{"formula": "Ca3UN4", "sg": "No. 139", "xc": "GGA-PBE", "volume per atom [A^3/atom]": 14.9}
{"formula": "NiBO3", "sg": "No. 15", "xc": "r2SCAN+rVV10", "volume per atom [A^3/atom]": 7.7}
{"formula": "Cs2NaMnF6", "sg": "C2/m", "xc": "r2SCAN+U", "volume per atom [A^3/atom]": 17.2}
{"formula": "LiBaBi", "sg": "P63/mmc", "xc": "r²SCAN", "volume per atom [A^3/atom]": 33.6}
{"formula": "Cr2UO6", "sg": "P-31m", "xc": "r²SCAN", "volume per atom [A^3/atom]": 11.1, "expt.": "volume = 11.07 Å³/atom (diffraction)"}
{"formula": "CaCo4B4", "sg": "No. 86", "xc": "r²SCAN", "volume per atom [A^3/atom]": 10.0}
{"formula": "SrFeF4", "sg": "I4/mcm", "xc": "r2SCAN+U", "volume per atom [A^3/atom]": 14.7}
{"formula": "KNaSeS", "sg": "P63mc", "xc": "r2SCAN+rVV10", "volume per atom [A^3/atom]": 27.9}
{"formula": "CaZn2P2", "sg": "P-3m1", "xc": "r²SCAN", "volume per atom [A^3/atom]": 19.0, "expt.": "volume = 19.31 Å³/atom (diffraction)"}
{"formula": "HfNbSi4", "sg": "P6222", "xc": "r²SCAN", "volume per atom [A^3/atom]": 15.2}
{"formula": "H2Si2O3", "sg": "I213", "xc": "r²SCAN", "volume per atom [A^3/atom]": 22.3, "expt.": "H2Si2O3 (R-3): volume = 13.20 Å³/atom (diffraction)"}
{"formula": "K2CoH7", "sg": "No. 63", "case": "NM calculation", "xc": "r²SCAN", "volume per atom [A^3/atom]": 12.4}
{"formula": "Lu3Co4B14", "sg": "No. 65", "xc": "r²SCAN", "volume per atom [A^3/atom]": 8.7}
{"formula": "Sc3TaCo4", "sg": "No. 229", "xc": "GGA-PBE", "volume per atom [A^3/atom]": 15.0}
{"formula": "Mn3Ni6Tl", "sg": "No. 139", "xc": "r2SCAN+rVV10", "volume per atom [A^3/atom]": 13.0}
{"formula": "La4BiO4Br", "sg": "No. 65", "xc": "r²SCAN", "volume per atom [A^3/atom]": 22.5}
{"formula": "SnMoCl6", "sg": "No. 3", "xc": "r2SCAN+U+rVV10", "volume per atom [A^3/atom]": 27.1}
{"formula": "FeCoNi2Be6", "sg": "No. 123", "xc": "r²SCAN", "volume per atom [A^3/atom]": 8.6}
{"formula": "Ti8N", "sg": "No. 164", "xc": "GGA-PBE", "volume per atom [A^3/atom]": 15.9}
{"formula": "Sr2MnFeO6", "sg": "No. 225", "xc": "r2SCAN+U", "volume per atom [A^3/atom]": 11.4}
{"formula": "Mn2(OH)3I", "sg": "P21/m", "xc": "r2SCAN+rVV10", "volume per atom [A^3/atom]": 14.0}
{"formula": "Cu2PtBr6", "sg": "No. 162", "xc": "r2SCAN+rVV10", "volume per atom [A^3/atom]": 22.6}
{"formula": "La2LuGaO6", "sg": "No. 14", "xc": "GGA-PBE", "volume per atom [A^3/atom]": 13.6}
{"formula": "Si5As3H", "sg": "No. 11", "xc": "r2SCAN+rVV10", "volume per atom [A^3/atom]": 21.1}